Calculated properties

B3LYP predicts that wurtzite aluminum nitride (+1.12% shear strain between [0001] and [11-20]) has a calculated bandgap of 6.2 eV. In the lab, unstrained AlN (wurtzite, P63mc) shows a band gap of 6.2 eV (298 K).

evGW@r2SCAN predicts that AlInP₂ (#31) has a calculated bandgap of 2.5 eV. Measurements on In0.5Al0.5P (zincblende random alloy, F-43m) find a smallest direct gap of 2.6 eV (film, low-temperature optical absorption).